When a neutral titanium-site vacancy (VTi) (site 2 of 2) in Ti₄InN₂S (P-6m2) (32-atom cell, from the pure elements) is calculated with PET-OMAD-S (machine-learned potential), the formation energy is 2.95 eV.

When HfZrSSe3 (Cm) is calculated with LDA, the calculated smallest direct gap is 0.379 eV.

We ran PBEsol on V₂NbTa₂C₅ (I4/mmm) (remark: without LO-TO splitting) and found that its highest zone-center phonon is 738 cm⁻¹.

When a nickel-on-platinum substitution (NiPt) in Sc₄PtAu₂Zn (R-3m) (1 in 4) is calculated with HSE06, the density of states within about 0.4 eV of the Fermi level is 0.495 states/eV per atom.

When the (010) surface of Sc3GeTe2 (Fddd) (8.5 Å film) is calculated with r2SCAN+SOC, the density of states within about 0.2 eV of the Fermi level is 0.399 states/eV per atom.

When Au₅Cu₄Ge (P4/mmm) is calculated with vdW-DF (remark: doubtful: it includes the strain energy of another functional's geometry), the formation energy is 0.09 eV per atom.

We ran LDA on CrIr (P-6m2) and found that its density of states within about 0.2 eV of the Fermi level is 0.913 states/eV per atom and its mean Fermi velocity is 4.057 10⁵ m/s.

When SnGe₆STe₆ (Cm) is calculated with r2SCAN, the lattice constant a is 7.822 Å, the lattice constant b is 4.184 Å and the lattice constant c is 24.12 Å.

When a zirconium-on-niobium substitution (ZrNb) in NbMoRuC (P-6m2) (1 in 8) is calculated with r2SCAN, the density of states within about 0.4 eV of the Fermi level is 0.594 states/eV per atom.

We ran PET-OMAD-S (machine-learned potential) on the (010) surface of Rb₂TiBr₄I₂ (C2/m) (7.5 Å film) and found that its surface energy is 0.06 J/m².

We ran r2SCAN on the (100) surface of CsCdAs (P4/nmm) (6.9 Å film) and found that its surface energy is 0.38 J/m².

We ran r2SCAN on neutral antisite selenium on the tin sublattice (SeSn) in SnGe₄S₂Se₃ (R3m) (40-atom cell, from the pure elements) (remark: doubtful: it relaxed to a cell whose proportions differ from the given one's by over 8%) and found that its formation energy is 1.57 eV.

When B₈As₃P₅ (Cm) is calculated with MS1, the formation energy is -0.36 eV per atom.

When chalcopyrite copper aluminum disulfide is calculated with BLYP, the calculated widest gap near the Fermi level is 1.922 eV and the calculated gap between filled and empty levels is 1.922 eV. In experiments on CuAlS2 (I-42d), the band gap is 3.46 eV.

We ran r2SCAN on a scandium-on-hafnium substitution (ScHf) in Hf₂Ga₂Al (P4/mbm) (1 in 16) and found that its density of states within about 0.4 eV of the Fermi level is 0.387 states/eV per atom.

When a sheet of VSn3S3Se5 (Pm) (1 layer) is calculated with LDA (remark: doubtful), the work function is 5.78 eV.

When Sb substituting for S (site 3 of 3) in Pb6S5Se (Pmmm) (1 in 10) is calculated with LDA (remark: doubtful), the net spin moment of the cell is 0.040 μB and the largest spin moment on one atom is 0.018 μB.

When the (11-20) surface of CoNiAl₆ (R3m) (4.1 Å film) is calculated with r2SCAN, the magnetic moment is 0.35 μB per atom.

We ran SG4 on a molybdenum-on-scandium substitution (MoSc) (5-fold site) in Sc₅Te₃ (P6₃/mcm) (1 in 20) and found that its density of states within about 0.4 eV of the Fermi level is 0.895 states/eV per atom.

When the (10-10) surface of ZrPtSi (P6₃mc) (7.3 Å film) is calculated with PBEsol, the surface energy is 2.29 J/m².

We ran OFR2 on PtPdSe₂S₂ (C2/m) (remark: doubtful: it includes the strain energy of another functional's geometry) and found that its energy of mixing from PtPdS4 and PtPdSe4 in the C2/m structure is -0.129 meV/atom.

When the (010) surface of Ti₂WCu₄Al (P2₁/m) (8.4 Å film) is calculated with HSE06, the calculated band gap is 0.00 eV.

When the (10-11) surface of La₂Al₂Se (R-3m) (14.9 Å film) is calculated with optB88-vdW (remark: doubtful: it includes the strain energy of another functional's geometry), the surface energy is 1.30 J/m².

We ran DD-r2SCANH on Ag₂GeS₃ (Cmc2₁) and found that its median energy of the optical transitions is 6.194 eV.

We ran SOGGA on the (10-10) surface of ScAuIn (P-62m) (17.6 Å film) and found that its density of states within about 0.2 eV of the Fermi level is 0.611 states/eV per atom.

When Ba₄PdP₂ (I-42d) is calculated with HSE06, the calculated widest gap near the Fermi level is 1.074 eV and the calculated gap between filled and empty levels is 1.074 eV.

When the (11-20) surface of HfZrCTe (P-3m1) (5.2 Å film) is calculated with rev-vdW-DF2, the work function is 4.16 eV.

When the (001) surface of Ti₂Sn (Pnma) (17.1 Å film) is calculated with PBEsol, the surface energy is 1.93 J/m².

When NaBaSrO₆I (F-43m) is calculated with r2SCAN (remark: doubtful: it includes the strain energy of another functional's geometry), the energy of mixing from NaBa2O6I and NaSr2O6I in the Fm-3m structure is 6.767 meV/atom.

When TaNiRh (C2) is calculated with r2SCAN (remark: doubtful), the density of states within about 0.4 eV of the Fermi level is 0.538 states/eV per atom.

When the (11-20) surface of RhCo2Al4 (R-3m) (10.2 Å film) is calculated with HSE12, the density of states within about 0.2 eV of the Fermi level is 0.379 states/eV per atom.

When Mg₂Cd₂STe₃ (Cm) is calculated with PBEsol, the hole mass (harmonic mean over directions) is 0.311 m_e, the shear modulus (Hill average) is 13.62 GPa, the Young's modulus (Hill average) is 36.87 GPa, the Poisson's ratio (Hill average) is 0.353 and the longitudinal speed of sound in a polycrystal is 3.605 km/s.